Compound	Space group	System	Theory	Remark	Result	experiment
tetragonal Ba₄Hf₃O₁₀	I4/mmm	-2% uniaxial deformation along [001]	GGA-PBEsol	doubtful	hole mass (harmonic mean over directions) 1.455 m_e	-
orthorhombic Cs₂Rh₂NiS₄	Cmme	under biaxial strain of -2.4% in the (001) plane, other dimensions fixed	r²SCAN	-	energy relative to the unstrained cell 7.942 meV/atom; mean in-plane stress, positive in tension -2.061 GPa	-
In4Ge4Te3S	Pm	-	PET-OMat-S+D3(BJ) (machine-learned potential)	without LO-TO splitting	highest zone-center phonon frequency 262 cm⁻¹	-
FeGe2F6	P-1	-	GW (G₀W₀@HSE06)	-	computed band gap 4.76 eV	-
orthorhombic Cl	Cmce	3 GPa	QSGW	-	computed band gap 6.39 eV	-
HfSnTe4	P-3m1	-	LDA	-	density of states within about 0.4 eV of the Fermi level 0.396 states/eV per atom	-
rhombohedral Au₃In₂	R3̄m	-	r²SCAN-L	-	density of states within about 0.2 eV of the Fermi level 0.330 states/eV per atom; energy relative to the P-3m1 structure 26.53 meV/atom	-
MgZn3S4	P3m1	-	r²SCAN+D4	-	volume 20.1 Å³ per atom	-
monoclinic Mg₃CdHf₄Co₆	Pm	-	HSE	-	formation energy 0.22 eV per atom	-
TiSi3O8	P2/m	+0.5% biaxial strain in the (001) plane	r²SCAN	-	lattice constant a 4.307 Å; lattice constant b 2.746 Å; lattice constant c 8.609 Å; density 4.243 g/cm³; mean distance to the nearest neighbour 1.801 Å; shortest distance from O to its first shell of neighbours 1.776 Å	-
Sc2HfPd	P4/mmm	-	HSE	-	density of states within about 0.2 eV of the Fermi level 0.729 states/eV per atom; mean Fermi velocity 4.203 10⁵ m/s	-
tetragonal SrBaBi	I4/mmm	-	PET-OMat-S (machine-learned potential)	-	volume 42.7 Å³ per atom	-
rhombohedral Sc₂CoVO₆	R3	-	r²SCAN	-	formation energy -2.91 eV per atom	-
1T-NbSe₂	P3̄m1	+1.2% uniaxial deformation along [112̄0]	optB88-vdW	-	volume 22.7 Å³ per atom	unstrained NbSe2 (P-6m2): volume = 22.24 Å³/atom (diffraction)
monoclinic TlCu₃Se₂	C2/m	-1.5% equibiaxial strain in (001)	r²SCAN50	-	volume 20.3 Å³ per atom	-
Mg2In3GaO8	R-3m	-	HSE	-	computed band gap 3.62 eV	-